formula  symmetry  system  functional  remark  result  experimental value
Zn2PBr  -  2D slab  PBEsol+D3(BJ)  doubtful  IP 3.8 eV  -
Rb2AgSbCl6  Fm-3m  -  LDA  -  calculated lowest direct band-gap energy E_dir 2.216 eV  -
trigonal InScN2 (indium scandium nitride)  P3m1, trigonal  at a pressure of 6 GPa  GW (G0W0@PBE)  -  calculated lowest direct band-gap energy E_dir 2.302 eV  -
trigonal CdZn5O6 (cadmium zinc oxide)  P3m1, trigonal  -  PBE  -  lattice parameter a 3.331 angstrom; c-axis lattice parameter 16.36 angstrom; density ρ 5.653 g/cc; ⟨d_NN⟩ 2.013 angstrom; minimum first-shell distance around Zn 1.978 angstrom; distance from Zn to its farthest first-shell neighbor 2.023 angstrom  -
CsAgPb2I6  P4/mmm  -  mBJ  doubtful  electron effective mass 0.32 m₀  -
zinc blende ZnTe  -  -  PBEsol  -  lattice parameter a 6.069 angstrom; density ρ 5.735 g/cc; ⟨d_NN⟩ 2.628 angstrom; minimum first-shell distance around Te 2.628 angstrom; distance from Te to its farthest first-shell neighbor 2.628 angstrom  a = 6.104 Å (300 K), density = 5.65 g/cm³
monoclinic Ag2GaAlO4 (silver gallium aluminum oxide)  P2/m, monoclinic  at a pressure of 7.5 GPa  PET-OMAD-S (machine-learned potential)  -  volume per atom 11 Å³ per atom  -
Na4CuO3  Cc  -  PBEsol0  -  maximum atom-resolved spin moment 0.589 μB  -
triclinic TiSn2GeO8  P-1, triclinic  -  MACE-MPA-0 (machine-learned potential)  -  formation enthalpy -2.1 eV per atom  -
trigonal Ga3B3N5As  P3m1, trigonal  -  r2SCAN+D4  doubtful  DOS near E_F (about ±0.4 eV) 0.105 states/eV per atom  -
Fe3TlTe3  P63/m  -  PET-OMat-S (machine-learned potential)  -  volume per atom 24 Å³ per atom  volume = 22.84 Å³/atom (diffraction)
TiAg  Pm-3m  -  r²SCAN  -  total magnetic moment per atom 0.6 μB per atom  -